formula, space group, system, method, remark, result, expt.
Al₄Fe₃Ge, P4/nmm, (0 0 1) face, r²SCAN, -, surface formation energy 1.35 J m-2, -
ScZr3N5, C2/m, no spin, r²SCAN, -, D_calc 5.94 g/cc; cohesive energy 6.87 eV atom⁻¹, -
VSnF₄, C2/c, -, r2SCAN+U+rVV10, -, formation energy from the elements -2.69 eV atom⁻¹, -
ScFeZn₂O₅, P6₃mc, -, r2SCAN+U, -, highest magnetic moment on any atom 3.79 μ_B; magnetization 0.00 T; energy by which FM order is favored over the best competing order -227.6 meV per magnetic atom, -
AlFeSb, F4̄3m, -, r2SCAN+rVV10, -, average volume per atom 18.1 Å^3/atom, -
Co₃Mg₃Sc₂, P2₁/m, -, r²SCAN, the magnetic order is undecided, magnetic moment 0.42 μB per atom, -
Fe₁₀Mo₂Tb, Immm, -, GGA-PBEsol, -, D_calc 9.22 g/cc; density of states at the Fermi energy 1.00 per eV per atom, "Fe10Mo2Tb (ThMn12 type, I4/mmm): density = 8.6411 g/cm³ (theoretical density from lattice constants)"
chalcopyrite CuBS₂, -, -, HSE, -, calculated band gap Eg 2.76 eV, "optical gap = 3.61 eV (at an unstated temperature, by diffuse reflectance, on a powder)"
Cd2AlAsS2, R3m, -, r2SCAN+rVV10, -, average volume per atom 24.1 Å^3/atom, -
Al₄Mn₈B₈PoO₂₄S, P4̄2m, -, r2SCAN+U, -, formation energy from the elements -2.51 eV atom⁻¹, -
Zr2MnB6, Pbam, "double counting: fixed, kelvin: 600", PBEsol+DMFT at 600 K with a fixed double counting, -, "DMFT magnetic-ion character of the band-edge states (lesser of the two edge values, 0 if there is no gap or a broad band defines it) 0.00 %; average long-lived magnetic moment of the Mn atoms from DMFT 0.40 μ_B", -
Bi₂SiSe₅, P2₁/c, -, r2SCAN+rVV10, -, formation energy from the elements -0.45 eV atom⁻¹, -